First-principles data

1. tetragonal CuInO3SSr2 (#129), under biaxial strain of +0.8% in the (001) plane: HSE calculated band gap 1.97 eV [experimental value: unstrained CuInO3SSr2 (P4/nmm): band gap 2.29 eV (powder, diffuse reflectance)]
2. tetragonal ordered K0.5Na0.5MgP (#99): HSE calculated band gap 2.18 eV
3. trigonal HfS6Ti2 (#162): HSE06+D3(BJ) calculated band gap 0.75 eV
4. orthorhombic BPt2Zn (#74): HSE calculated band gap 0.00 eV
5. trigonal HfSeTe (#156): r2SCAN+D3(BJ) (remark: doubtful: the gap is so narrow that the bands may be crossed or inverted) calculated band gap 0.06 eV
6. orthorhombic Ir2RhZn (#25): rMS-RPBEl calculated band gap 0.00 eV
7. tetragonal ordered Fe3Al0.5Ga0.5Si2 (#139), under uniaxial strain of +1.5% in the [001] direction: rMGGAC calculated band gap 0.00 eV
8. trigonal AgF6KSi (#149), cell parameters taken from RbAgSiF6: HSE calculated band gap 5.33 eV
9. hexagonal Pt5W (#189): LDA calculated band gap 0.00 eV
10. rhombohedral Pd3Se2 (#155), at 10 GPa: HSE calculated band gap 0.00 eV
11. tetragonal Al2LaZn2 (#139): HSE calculated band gap 0.00 eV
12. Cd2Pb3S3Se2 (Imm2): r²SCAN calculated band gap 1.24 eV
13. monoclinic ordered Ba2Si0.5Ge0.5S2Se2 (#6), under uniaxial strain of -1.5% in the [010] direction: AM05 calculated band gap 2.16 eV
14. trigonal HgMg2Se6Zn3 (#156): HSE calculated band gap 1.44 eV
15. Li3Au (Fm-3m): GGA-PBEsol calculated band gap 0.00 eV
16. CuNb2S5O (P1), +4.5% uniaxial strain along [010]: HSE calculated band gap 0.00 eV
17. MgCdZn2S4 (P-42m): mBJ calculated band gap 3.57 eV
18. monoclinic Cu3Ga2InTe6 (#8): HSE calculated band gap 0.00 eV
19. InLuZn (P-62m), on the lattice of MgLuZn: HSE calculated band gap 0.00 eV
20. γ-gallium selenide (#160), shear strain of +1.5% between the [11-20] and [1-100] directions: GLLB-SC calculated band gap 1.83 eV [experimental value: unstrained GaSe (R3m): band gap 2.1 eV (Photoluminescence)]
21. trigonal Ni3Si3Ti2Zr (#156), under biaxial strain of +3% in the (0001) plane: GW (G₀W₀@r2SCAN) calculated band gap 1.04 eV
22. monoclinic Pt2S3Se2TaTe (#8): HSE06+D3(BJ) calculated band gap 0.00 eV
23. cubic GaNiRuZn (#216): HSE calculated band gap 0.00 eV
24. NbW3VC5 (P3m1): HSE calculated band gap 0.00 eV
25. rhombohedral AlNTi2 (#166): HSEsol calculated band gap 0.00 eV [experimental value: AlNTi2 (MAX phase, P63/mmc): band gap 0 eV (a metal, no gap)]
26. rhombohedral AlAs3Ga4N2 (#160), under biaxial strain of +0.5% in the (0001) plane: HSE calculated band gap 0.00 eV
27. CsC4N3 (P-1): mTASK calculated band gap 5.08 eV
28. orthorhombic C3HfNb2 (#71), cell parameters taken from Nb2TiC3: HSE calculated band gap 0.00 eV
29. zinc-blende gallium nitride, under uniaxial strain of -3% in the [111] direction: LDA calculated band gap 2.01 eV [experimental value: unstrained GaN (zincblende, F-43m): band gap 3.28 eV]
30. AlSiS (R-3m), -0.75% biaxial strain in the (0001) plane: rev-vdW-DF2 calculated band gap 0.79 eV
31. orthorhombic Co3GeIn2 (#65): r2SCAN+rVV10 calculated band gap 0.00 eV
32. trigonal Cu3O (#162): HISS (remark: doubtful) calculated band gap 0.74 eV